PBE+U predicts that GdEuP6 [C2/m] has a magnetization M of 1.76 μB per atom. rev-vdW-DF2 predicts that CoCuTe3 [C2/m] (+1% biaxial strain in the (001) plane) has a magnetization M of 0.12 μB per atom. DFT-LDA gives rhombohedral TiPS3 [R-3, rhombohedral] (+2% (0001) biaxial strain) a magnetization M of 0.07 μB per atom. DFT (PBEsol) predicts that GdCu5 [P6/mmm] (-1% uniaxial strain along [11-20]) has a magnetization M of 1.21 μB per atom. PBEsol+U gives trigonal MnAs2O6 [P-31m, trigonal] a magnetization M of 0.56 μB per atom. rev-vdW-DF2 gives hexagonal Mn2PBr [P-6m2, hexagonal] (fixed Cu2PBr cell) a magnetization M of 1.48 μB per atom. optB86b-vdW predicts that monoclinic FeCl2 [C2/m, monoclinic] (fixed MnCl2 cell) has a magnetization M of 0.00 μB per atom. As measured, unstrained FeCl2 (R-3m) has a saturation moment per atom of 1.467 μB (single crystal, in a saturating field, 4.2 K, saturation magnetisation above the metamagnetic transition). PBE+U gives orthorhombic V2TlO5 [Pmn21, orthorhombic] a magnetization M of 0.12 μB per atom. HSEsol predicts that rhombohedral SbFeO3 [R3c, rhombohedral] has a magnetization M of 0.00 μB per atom. DFT (PBE) predicts that tetragonal Fe6Co6PtNi [P4mm, tetragonal] (under 8 GPa pressure) has a magnetization M of 1.98 μB per atom. LAK gives L21 MnRu2Si (remark: not the ground state) a magnetization M of 0.77 μB per atom. PBE+U predicts that CuV2As2O10 [P21/c] has a magnetization M of 0.07 μB per atom. DFT (PBE) gives trigonal TiWAl10 [P312, trigonal] (remark: doubtful) a magnetization M of 0.05 μB per atom. r2SCAN meta-GGA predicts that rhombohedral NiPt [R-3m, rhombohedral] (under 1.5 GPa pressure) has a magnetization M of 0.57 μB per atom. In experiments on Ni0.5Pt0.5 (alloy, Fm-3m) at ambient pressure, the saturation moment per atom is 0.22 μB (average moment per atom). DFT (PBEsol) gives orthorhombic Fe5Co4Ni [Cmmm, orthorhombic] (+0.8% (001) biaxial strain) a magnetization M of 2.11 μB per atom. Experiment gives unstrained Fe5Co4Ni (alloy, Im-3m) a saturation moment per atom of 2.126 μB (300 K, VSM saturation at room temperature). r2SCAN meta-GGA predicts that SrRuO3 [I4/mcm] has a magnetization M of 0.40 μB per atom. Measurements on SrRuO3 (orthorhombic distorted perovskite (GdFeO3 type), Pnma) find a saturation moment per atom of 0.28 μB (high-field magnetization). DFT (PBE) predicts that TmYAg2 [Fm-3m] (+1.5% biaxial strain in the (111) plane) has a magnetization M of 0.33 μB per atom. WC gives tetragonal CoO [P42/mmc, tetragonal] (remark: doubtful) a magnetization M of 0.22 μB per atom. DFT (PBEsol) gives Cu3Au-type MnPt3 a magnetization M of 1.04 μB per atom. Measurements on it find a saturation moment per atom of 1.03 μB (Cu3Au type, 77 K). TPSS predicts that rhombohedral NaY2FeO6 [R-3, rhombohedral] has a magnetization M of 0.30 μB per atom. DFT-LDA predicts that tetragonal Co4Al3Fe [P4/mmm, tetragonal] (P4/mmm-type order, 33% pairs of dissimilar atoms) has a magnetization M of 0.66 μB per atom. DFT (PBE) predicts that tetragonal Ni8In2As [P4/mmm, tetragonal] has a magnetization M of 0.00 μB per atom. DFT (PBEsol) gives rhombohedral RuCo3Si4 [R3, rhombohedral] (ε = -4.5% along [1-100], all other strain components zero) a magnetization M of 0.09 μB per atom. DFT (PBE) gives orthorhombic Mn2SnS4 [Cmmm, orthorhombic] a magnetization M of 0.00 μB per atom.